DFT results

## 4-atom Al cluster on the bare ZrN(100) surface, no chemical reaction with the support
DFT-PBEsol results
remark: the same calculation in r2SCAN+rVV10 missed its lab check
energy of the heaped or upright form less the flat-lying form: 1.04 eV

## alpha-Al2O3 in R-3c, Mg on Al's site next to interstitial H, charge +1, spin 1/2, about C1 symmetry, nucleus: H with 1 O at 0.99 Å, part of the defect, 2.35 Å from the atom with the most spin
DFT-HSE06 results
remark: this charge is never the stable one
A_iso(¹H): 0.25 MHz
¹H dipolar hyperfine coupling T (A∥ = a_iso + 2T): 4.62 MHz
spin-up minus spin-down electron count in the atom's Voronoi cell: 0.000 electrons

## gas-phase dissociation of the loosely bound GaH3(OH2)⁻ complex into GaH3⁻ and H2O
ωB97M-V//ωB97X-D3(BJ) results
remark: not checked against measurements
dissociation energy D_0: 0.40 eV

## amorphous In-Ga-Zn-O (In:Ga:Zn = 4:2:3), In atom (bonded to 6 O; 2.51 Å from the defect) at interstitial H (charge -1; as a hydroxyl; nearest metals In at 2.3 Å, In at 2.5 Å, Zn at 2.5 Å, In at 2.6 Å and In at 2.8 Å)
LAK on r²SCAN geometries results
remark: such values missed their lab check, which had only other elements; a learned potential made the glass; metals trap two of the electrons, and in HSE06 such forms are almost never as stable as charge +1; the sign means little, as η is near 1
indium-115 quadrupolar coupling C_Q: 278 MHz

## La-doped antipolar orthorhombic Pbca Hf0.5Zr0.5O2 with 6.25% La on the cation sites and 1.56% charge-compensating O vacancies on the O sites, epitaxially strained to the (001) plane of the polar phase at +2% biaxial strain, in its own lowest-energy orientation, single Hf15Zr15La2O63 SQS
DFT (LDA) results
remark: not checked against measurements
energy difference from the polar Pca2_1 film, E − E_film(Pca2_1): -20.7 meV per formula unit

## Pd2CaSi2 in #139
DFT-r2SCAN results
lattice constant a: 4.197 Å
cell length c: 9.860 Å
observed: a = 4.22, c = 9.77 Å

## 0.25 ML O(fcc)/Ir(111)-(2×2), C atom (bonded to O and 2 C) of intact adsorbed acetone, adsorbed at an areal density of 0.98/nm²
r²SCAN ΔSCF on r²SCAN+rVV10 geometries results
binding energy of the C 1s photoemission line (zero at the Fermi level, calibrated using one measured line): 286.01 eV

## CoSi2, (553)-oriented surface, fluorite structure, unreconstructed, vicinal to (111), terraces terminated by a complete Si-Co-Si trilayer, third most stable edge termination in PBEsol at mid-range chemical potentials, lowest-coordinated atom 4-fold Co, Si deficit of 1 per period relative to bulk plus terraces
DFT-PBEsol results
remark: not checked against measurements
surface formation energy (chemical potentials midway between the pure elements' limits): 2.17 J/m^2

## reaction [Cu(C4H5O6)(H2O)5]⁺ ⇌ [Cu(C4H4O6)(H2O)3] + 2 H2O + H⁺ in aqueous solution, ligand, in any protonation state: L-tartrate
r²SCAN-D4/SMD//B3LYP-D4 with no outer waters and a literature proton hydration energy results
remark: the same calculation in ωB97M-V/SMD missed its lab check; the method's mean absolute error on like measurements is 4.0 log units
acid dissociation exponent at 25 °C: -1.7

## a-InGaO (In:Ga = 2:1), O atom (bonded to 3 In and 1 Ga at 1.93 to 2.29 Å) (the higher in coupling of 2 such), quenched structure 2, no defects
HSE06 on r²SCAN geometries results
remark: such values missed their lab check; a learned potential made the glass
¹⁷O QCC (C_Q): 1.91 MHz

## defect-free O site near the all-amorphous interface of HfO2 on InGaZn4O7, 2.9 Å into the amorphous InGaZn4O7 from interface 2, total charge +1, reaction: O-H → H on another O, sought towards the channel's middle
DFT-r2SCAN results
remark: one path at one site in one model; not checked against measurements
E_a,rev: 0.17 eV

## the gas-phase oxidative addition MoCp2 + CH4 → MoH(CH3)Cp2
ωB97M-V//ωB97X-D3(BJ) results
remark: this method missed its lab check on activation energies
enthalpy of activation at 298 K (singlet pathway, from separated reactants): 62.6 kJ mol⁻¹

## Td-IrTaTe4, crystal structure from r²SCAN, cell edges a, b, c in order of increasing length
HSE06 + Boltzmann transport with a constant mean free path results
remark: the same calculation in r2SCAN missed its lab check; without dispersion, so weakly bound layers or chains may lie too far apart; its Fermi surface is small, so slight doping could change this greatly; this method found a gap on its coarse mesh, which may be false; so anisotropic that a polycrystal's value can lie far from the mean; numerically unsure, as it hardly conducts in one direction
Hall carrier concentration n_H at 295 K (from the magnitude of the mean R_H): 0.0179 ×10²² cm⁻³

## pristine p(2×2)-reconstructed Ge(100) with buckled dimers, C atom (bonded to 2 H, C and S) of intact adsorbed EtSH, adsorbed at an areal density of 0.78/nm²
r²SCAN ΔSCF on r²SCAN+rVV10 geometries results
remark: not checked against measurements; less sure, as electrons probably drifted into a level that the hole pulls down
core-level C 1s binding-energy shift (relative to C bonded to 2 H, C and S in gaseous EtSH): -1.00 eV
final-state (screening) part of the C 1s shift (relative to C bonded to 2 H, C and S in gaseous EtSH): -2.24 eV

## ligand substitution reaction [Ru(H2O)6]³⁺ + C2H3N → [Ru(C2H3N)(H2O)5]³⁺ + H2O in water, ligand, in any protonation state: acetonitrile
ωB97M-V/SMD//B3LYP-D4 with 12 explicit outer waters results
remark: this method missed its lab check; the method's mean absolute error on like measurements is 1.8 log units
lg K for complex formation at 25 °C: 5.4
Δ_rG⦵(25 °C): -30.6 kJ mol⁻¹

## process PtS(g) + e⁻ → Pt(g) + S⁺(g) + 2e⁻
PBE0-D3(BJ)//ωB97X-D3(BJ) results
remark: not checked against measurements; includes a large, rough spin-orbit shift; a ground state's spin is unsure
thermochemical reaction threshold ΔE(0 K): 14.42 eV

## Mo in Im-3m, free-standing 1.01 nm diameter [100] nanowire, 16 atoms per repeat, 300 K, current along the wire
PBEsol + non-self-consistent spin-orbit coupling on rescaled r²SCAN geometries results
remark: not checked against measurements
ballistic electrical conductance for a chemical potential shift of -0.2 eV: 9.81 G₀
ballistic electrical conductance for a chemical potential shift of -0.1 eV: 11.8 G₀
ballistic electrical conductance for a chemical potential shift of +0.1 eV: 11.8 G₀
ballistic electrical conductance for a chemical potential shift of +0.2 eV: 15.9 G₀

## gas-phase ion-pair formation e⁻ + chd → C6H7⁺ (SMILES [CH]1C=CC=CC1) + H⁻ + e⁻, parent molecule: 1,3-cyclohexadiene
ωB97M-V//ωB97X-D3(BJ) results
remark: not checked against measurements
thermochemical reaction threshold ΔE(0 K): 9.07 eV

## aqueous cleavage of the B-O bond of [B(OH)F2-OSiH3]⁻ (a cluster model of borosilicate glass) by HF with H3O⁺, 3 further explicit waters, etchant at 1 mol/L, its parts already together, dissociative path
r²SCAN-D4/SMD//B3LYP-D4 results
remark: this method missed its lab check
Gibbs free energy of the reactant complex relative to the separated reactants at 25 °C: -10.3 kJ mol⁻¹
Gibbs energy of the first transition state relative to the separated reactants (B-O breaks and 2 H transfers, 25 °C): 37.2 kJ/mol
free energy of the bond-cleaved intermediate (no replacement group bound) with respect to the isolated reactants at 25 °C: 32.2 kJ mol⁻¹
product-complex free energy at 25 °C, referenced to the free reactants: -19.4 kJ mol⁻¹

## gas-phase reaction La(tBu)3 → LaH(tBu)2 + Me2C=CH2
ωB97M-V//PBE0-D3(BJ) results
remark: not checked against measurements; the saddle lies below the separated products
enthalpy of activation, ΔH‡, at T = 298 K for one step: 48.5 kJ mol⁻¹
one-step Gibbs energy of the transition state relative to the reactants at 298 K and 1 bar: 52 kJ mol⁻¹
one-step Gibbs energy of the transition state relative to the reactants at 500 K and 1 bar: 53 kJ mol⁻¹
one-step Gibbs energy of the transition state relative to the reactants at 700 K and 1 bar: 55 kJ mol⁻¹

## the gas-phase reaction Ru(PhEt)(dmbd) → Ru(dmbd) + PhEt, PhEt: ethylbenzene, dmbd: 2,3-dimethylbutadiene
ωB97M(2)//PBE0-D3(BJ) results
remark: not checked against measurements; far from the other functionals
bond dissociation enthalpy, ΔH_298: 361.7 kJ mol⁻¹

## amorphous In-Ga-Zn-O (In:Ga:Zn = 1:1:2), Zn atom (neighbours O at 1.91, 1.96 and 1.99 Å; H at 1.69 Å; nearest metal Zn at 2.87 Å; 1.69 Å from the defect) at interstitial H (charge -1; as H on metal; nearest metals Zn at 1.7 Å, Zn at 1.7 Å, Zn at 2.7 Å, In at 2.9 Å and Zn at 3.0 Å)
HSE06 on r²SCAN geometries results
remark: such values missed their lab check; a learned potential made the glass; usually not the lowest form at this charge
electric quadrupole interaction constant C_Q(⁶⁷Zn): -17.3 MHz
EFG tensor asymmetry: 0.53

## Si(001)-(2×1) with spectator H adatoms and a single Sn atom buried directly below the reaction site, reaction Si2H6(g) → SiH3* + SiH3* (dissociative adsorption) at the two atoms of one dimer (bare Si and bare Si), surface supercell of 2.36 nm²
rev-vdW-DF2//r²SCAN+rVV10 results
remark: r2SCAN+rVV10 missed its lab check on barriers
E_a (relative to the adsorbed state): 0.59 eV
ΔE‡ measured from the infinitely separated reactants: 0.14 eV
E_a,rev: 2.55 eV
overall barrier height, largest energy difference between any state and a later, higher one: 0.59 eV

## surface reaction C2H6_ads → C2H5_ads + H_ads on single-crystal Rh(111)
harmonic transition-state theory on RPBE//rev-vdW-DF2 results
log10 k_b (s⁻¹ per site, unit coverages) at 300 °C: 8.6
log10 γ at 300 °C, γ = reaction probability per gas-surface collision: -10.6